Calculated properties

| Compound | Space group | Case | experiment | Functional | Remark | Result |
|---|---|---|---|---|---|---|
| MoS₂Se₂Sn | P3m1, no. 156 | biaxially strained by -1.6% in the (0001) plane | - | WC | - | density of states within about 0.2 eV of the Fermi energy 0.291 states/eV per atom |
| Al₂Se₃ (aluminium selenide) | C2/m, no. 12 | - | Al2Se3 (Cc): volume 24.63 Å³/atom (diffraction) | CHGNet 0.3.0+D3(BJ) (machine-learned potential) | - | volume 21.9 Å³/atom |
| Al2PSb | R3m | -3% uniaxial strain along [0001], other dimensions held | - | DFT (PBE) | - | electron effective mass 0.16 m₀ |
| Mo2SSe3 | - | sheet, +2% uniaxial strain in its plane, at right angles to a shortest lattice vector, other dimensions held | - | PBE+rVV10L | - | strain energy 4.243 meV atom⁻¹; σ_2D (uniaxial, tensile positive) 2.212 N/m |
| ordered Cd₀.₅Zn₀.₅O | P3m1, no. 156 | - | - | DFT-LDA | - | volume 13.5 Å³/atom |
| CrMn₃Zn₄ | P4/mmm, no. 123 | - | - | DFT (r2SCAN) | not the ground state; doubtful | density of states within about 0.2 eV of the Fermi energy 0.584 states/eV per atom; spin polarization near the Fermi level -35.59 % |
| cubic perovskite CsHgF3 | Pm-3m | - | volume 19.09 Å³/atom (diffraction) | DFT (r2SCAN) | - | volume 19.3 Å³/atom |
| FeO₇RhZn₄ | P6₃/mmc, no. 194 | - | - | PBE+U | - | largest atomic spin magnetic moment 4.290 Bohr magnetons |
| In2O | Pn-3m | - | - | DFT (PBEsol) | - | lowest zone-center optical phonon frequency (negative if imaginary) -86.88 cm-1 |
| MnSb₂Se₄ | C2/m, no. 12 | NM calculation | MnSb2Se4 (C2/m): band gap 0.31 eV (powder, infrared diffuse reflectance) | rVV10 | - | theoretical bandgap energy 0.00 eV |
| C₃Nb₂Ta | Immm, no. 71 | under uniaxial strain of -0.75% in the [001] direction | - | DFT (r2SCAN) | - | distance from tantalum to the furthest atom in its first coordination sphere 2.241 Å; mean transverse strain ε_trans 0.181 % |
| Hf₂S₆Zr | R-3, no. 148 | biaxially strained by +1% in the (0001) plane | - | vdW-DF-cx | - | lowest zone-center optical phonon frequency (negative if imaginary) 52.82 cm-1 |
| GaIn₂N₃ | Imm2, no. 44 | - | - | DFT (PBE) | - | lowest zone-center optical phonon frequency (negative if imaginary) 105.1 cm-1 |
| Al₃Mo₅ | I4/mcm, no. 140 | - | - | DFT (r2SCAN) | - | formation enthalpy -0.16 eV per atom |
| tetragonal barium titanium oxide | - | (001)-plane biaxial strain: +1.5%, cell clamped out of plane | unstrained BaTiO3 (P4mm): smallest direct gap 3.05 eV (298 K, optical absorption) | DFT (PBE) | - | theoretical smallest direct gap 2.269 eV |
| Nb5N6 | P63/mcm | +1.5% biaxial strain in the (0001) plane | - | DFT (r2SCAN) | - | density of states within about 0.4 eV of the Fermi energy 0.317 states/eV per atom; strain energy 8.806 meV atom⁻¹; average in-plane normal stress (+ tensile, − compressive) 8.487 GPa |